We ran hybrid DFT (HSE06) on ZrNiGe (P-62m) and found that its near-Fermi-level density of states (DOS, window half-width ≈ 0.2 eV) is 0.277 states/eV per atom.
We ran DFT (r2SCAN) on Zn2SnSe4 (I-4) (under 3 GPa pressure) and found that its static dielectric constant is 10.
We ran hybrid DFT (HSE06) on TeSe3O (P1) (+2% biaxial strain parallel to (010)) and found that its mean atomic volume is 30 Å3/atom.
When Ti3NbPd2 (P4/mmm) is calculated with DFT (r2SCAN), the elastic constant C33 is 227.9 GPa, the elastic constant C44 is 48.15 GPa, the intraband plasma frequency ωp (isotropic average) is 4.422 eV, the basal-plane Drude plasma energy ħω_p is 4.776 eV, the ωp ∥ c is 3.611 eV and the direction-averaged ρλ is 8.507 10⁻¹⁶ Ω m².
We ran hybrid DFT (HSE06) on C54 TiSi2 (+2.4% strain along [100], no Poisson relaxation) and found that its near-Fermi-level density of states (DOS, window half-width ≈ 0.2 eV) is 0.275 states/eV per atom, its strain-induced change in total energy is 7.915 meV/atom and its σ (uniaxial, tension positive) is 7.499 GPa.
When MnRhF6 (R-3) (at the lattice parameters of CoRhF6) is calculated with BLYP, the net magnetization is 0.5 μB/atom.
When beta-KrF2 is calculated with r2SCAN+rVV10, the mean atomic volume is 19 Å3/atom.
When TaZr2S5Se (P3m1) (on the lattice of TaMo2S5Se) is calculated with DFT (PBEsol), the near-Fermi-level density of states (DOS, window half-width ≈ 0.2 eV) is 0.577 states/eV per atom.
We ran PET-MAD-S 1.6+D3(BJ) (machine-learned potential) on ordered ZnSe0.25Te0.75 (Pmm2) and found that its bulk modulus B0 is 52 GPa.
When ordered V2Te0.5Se0.5 (Imma) is calculated with DFT-LDA, the formation enthalpy is -0.3 eV per atom.
We ran DFT (PBEsol) on Sr3Zn2P4 (C2/m) and found that its formation enthalpy is -0.9 eV per atom.
We ran DFT (PBEsol) on BeHgPb2As4 (I-42m) and found that its near-Fermi-level density of states (DOS, window half-width ≈ 0.2 eV) is 0.131 states/eV per atom.
We ran DFT (PBEsol) on marcasite-type FeSe2 and found that its mean atomic volume is 16 Å3/atom. Experiment gives it a volume of 16.61 Å³/atom (diffraction).
When Na2HOCl (P21/m) is calculated with DFT (PBEsol), the average high-frequency dielectric constant is 2.514 and the isotropically averaged refractive index n(λ → ∞) is 1.586.
When Mg2Co3In (Cmmm) is calculated with PET-OMat-S (machine-learned potential), the mean atomic volume is 14 Å3/atom.
We ran DFT (PBEsol) on Pd4Zn2GaSn (P4/mmm) and found that its near-Fermi-level density of states (DOS, window half-width ≈ 0.2 eV) is 0.392 states/eV per atom.
We ran rVV10 on VPb2Br6 (C2/m) (on the lattice of VPb2I6) and found that its lowest Γ-point phonon frequency excluding acoustic modes (imaginary reported as negative) is 13.95 1/cm.
We ran PET-OMAD-S (machine-learned potential) on FeNi3Al4 (P4/mmm) (+1.2% biaxial strain in the (100) plane) and found that its strain-induced change in total energy is 1.651 meV/atom and its average in-plane normal stress (+ tensile, − compressive) is 1.914 GPa.
We ran DFT-LDA on Ta3Pd2 (I4/mmm) and found that its near-Fermi-level density of states (DOS, window half-width ≈ 0.4 eV) is 0.739 states/eV per atom.
When PtCu2Al (P4/mmm) is calculated with DFT (r2SCAN), the elastic Debye temperature θD is 340.9 K.
When K3La2TbS6 (C2/m) is calculated with MACE-MPA-0 (machine-learned potential), the Hill-averaged shear modulus GH is 22.48 GPa, the aggregate Young's modulus Y (VRH) is 55.88 GPa, the largest normal-mode wavenumber at the simulation cell's Brillouin-zone center is 243.6 1/cm, the mixing energy relative to KTbS2 and KLaS2 in the R-3m structure is 5.862 meV/atom, the Poisson's ratio (Hill) is 0.243 and the isotropic aggregate VP is 4.277 km s⁻¹.
When Cs2ZrCl6 (P-3m1) (+1.5% uniaxial strain along [1-100], other dimensions held) is calculated with hybrid DFT (HSE06), the lowest Γ-point phonon frequency excluding acoustic modes (imaginary reported as negative) is 33.90 1/cm.
We ran MS2 on NaYSeTe (R3m) and found that its formation enthalpy is -1.6 eV per atom.
When HfInSeS (R3m) is calculated with DFT (r2SCAN), the ρλ perpendicular to the c-axis is 15.03 10⁻¹⁶ Ω m² and the ρ0 × λ (∥ c) is 122.0 10⁻¹⁶ Ω m².
We ran DFT (r2SCAN) on GaGe2P (I-42d) (remark: without LO-TO splitting) and found that its ω_max(Γ) is 365 1/cm.
When ordered HfS1.25Te0.75 (Pm) (-0.8% [100] uniaxial strain) is calculated with r2SCAN+D3(BJ) (remark: without LO-TO splitting), the ω_max(Γ) is 318 1/cm.
When CsMg2GaSe4 (I-42m) is calculated with r2SCAN+D3(BJ)-ATM, the static dielectric constant is 8.
We ran DFT (PBEsol) on GaPOSe3 (P1) and found that its mean atomic volume is 23 Å3/atom.
When Ag4Mg2InGa (P4/mmm) is calculated with DFT (PBEsol), the bulk modulus B0 is 85 GPa.
We ran DFT (r2SCAN) on PdAg2Ga (Fmmm) and found that its calculated band-gap energy is 0.0 eV.
When AuLi (I41/amd) is calculated with DFT (r2SCAN), the near-Fermi-level density of states (DOS, window half-width ≈ 0.2 eV) is 0.265 states/eV per atom and the mean Fermi speed is 9.069 10⁵ m/s.
We ran hybrid DFT (HSE06) on delafossite AgAlO2 (R-3m) ((0001) in-plane biaxial strain of +1%, no out-of-plane cell relaxation) and found that its calculated lowest direct band-gap energy E_dir is 4.219 eV.